HSE06 hybrid DFT run on Sc2Rh5B2Si (P4/mbm), Ge substituting for Si, 1 in 4 finished: DOS near EF (about ±0.4 eV) = 0.174 states/eV per atom
HSE06 hybrid DFT run on Zr5TaN6 (#6), S substitutional on N (S(N)) (next to 1 Ta and 5 Zr), 1 in 12 finished: DOS near EF (about ±0.4 eV) = 0.280 states/eV per atom
DFT (PBEsol) run on WCo4Al (#164), (10-10) face, 8.0 Å film finished: DOS near EF (about ±0.2 eV) = 1.391 states/eV per atom, DOS spin polarization near EF = -25.92 %, largest atomic spin magnetic moment = 1.272 μ_B
r2SCAN meta-GGA run on La3Pt2NiZnSn2 (#38) finished: ΔHf = -0.9 eV/atom
r2SCAN+D3(BJ) run on RhSbS3 (P21/m), sheet, 2 layers finished: calculated band gap Eg = 0.3 eV
r2SCANh run on Ba2In2O5 (#25), Cd substitutional on In (Cd(In)) (6-fold site), 25% Cd (remark: doubtful: the k-mesh, or the interpolation on it, may be too coarse) finished: calculated max. energy gap near EF = 0.671 eV, total magnetic moment per cell = 0.500 μ_B, largest atomic spin magnetic moment = 0.134 μ_B; vs experimental value: Ba2In2O5 (Ima2): optical gap 2.94 eV (at an unstated temperature, by diffuse reflectance spectroscopy, on a polycrystal)
r2SCAN+SOC run on TiIr2Al8 (#71), Au substitutional on Ir (Au(Ir)), 1 in 6 finished: DOS near EF (about ±0.4 eV) = 0.234 states/eV per atom
r2SCAN meta-GGA run on Mg2Cd5S5Se2 (#8) finished: ΔHf = -1.0 eV/atom
HSE06 hybrid DFT run on YIr4Ge6 (I-42m), (001) surface, 8.9 Å film (remark: doubtful) finished: workfunction = 4.9 eV
rev-vdW-DF2 run on Hf2CSb (R-3m), (11-20) surface, 8.5 Å film (remark: doubtful: it includes the strain energy of another functional's geometry) finished: surface energy per unit area = 1.9 J/m²
DFT (PBEsol) run on Fe2Al (#141), (110) face, 6.3 Å film finished: DOS near EF (about ±0.2 eV) = 0.882 states/eV per atom, DOS spin polarization near EF = -49.34 %, largest atomic spin magnetic moment = 2.545 μ_B
PBEsol+SOC run on zinc blende GaN, Au substitutional on Ga (Au(Ga)), 1 in 16 finished: total magnetic moment per cell = 1.957 μ_B, largest atomic spin magnetic moment = 0.503 μ_B, highest atom-resolved orbital moment mL in absolute value = 0.177 μ_B